| Formula | Space group | Case | measured | Functional | Remark | Result |
|---|---|---|---|---|---|---|
| ordered Ge₀.₃Si₀.₇ | Imm2, no. 44 | +3% biaxial strain in the (001) plane, other dimensions held | - | revTPSS | - | conduction-band effective mass 0.26 m₀ |
| GaAlBN₃ | P3m1, no. 156 | - | - | PBE+D2 | - | conduction-band effective mass 0.45 m₀ |
| Mg3P2 | P-3m1 | - | - | r2SCAN+D3(BJ) | - | Debye characteristic temperature from elastic data 472.5 K |
| hexagonal ZnTe | P6₃mc, no. 186 | - | ZnTe (F-43m): shear modulus 23.4 GPa, Young's modulus 61.1 GPa | PBEsol | - | Voigt–Reuss–Hill shear modulus 23.69 GPa; Hill-averaged Young's modulus 61.41 GPa; single-crystal elastic constant C11 84.51 GPa; single-crystal elastic constant C12 37.48 GPa; single-crystal elastic constant C13 27.23 GPa |
| GeSb₂Te₄ | - | two-dimensional (2D) nanosheet | - | PBEsol | doubtful | conduction band minimum below the vacuum level 4.2 eV |
| ordered TaReSe₀.₅Te₃.₅ | P3m1, no. 156 | - | - | r2SCAN | - | theoretical Eg 0.0 eV |
| ZnSnAsSb | R3m | - | - | PBE | doubtful | average DOS within approximately ±0.2 eV of the Fermi level 0.048 states/eV per atom |
| nickeline (NiAs) | P6₃/mmc, no. 194 | started as P63/mmc | - | revPBE | doubtful | average Fermi velocity 4.969 10⁵ m/s |
| AsAlN₂ | P3m1, no. 156 | on the lattice of InAlN2 | - | PBEsol | - | average DOS within approximately ±0.2 eV of the Fermi level 0.250 states/eV per atom |
| Zr₂HfO₆ | I4/mmm, no. 139 | at 6 GPa | - | r2SCAN | - | theoretical Eg (direct) 4.231 eV |
| HfO₂ | - | two-dimensional (2D) nanosheet | - | HSE06 | - | theoretical Eg (direct) 6.667 eV |
| cubic perovskite BaTiO₃ | - | at 4 GPa, started as I4/mcm | BaTiO3 (cubic perovskite, Pm-3m) at ambient pressure: bulk modulus 200 GPa | PBEsol | - | bulk modulus B0 198 GPa |
| Na₂InPb | F4̄3m, no. 216 | - | - | PBEsol+D3(BJ) | - | average DOS within approximately ±0.2 eV of the Fermi level 0.579 states/eV per atom; average Fermi velocity 6.806 10⁵ m/s |
| Si₈C₅Ge₃ | Cm, no. 8 | -2.4% uniaxial strain along [001] | - | r2SCAN | - | theoretical Eg 0.0 eV |
| Cd₃SeTe₂ | I4̄m2, no. 119 | at 1.5 GPa | - | PBEsol | - | atomic volume 31 A^3/atom |
| RuCo₄Si₁₀ | C2/m, no. 12 | - | - | PBE | - | average DOS within approximately ±0.4 eV of the Fermi level 0.348 states/eV per atom |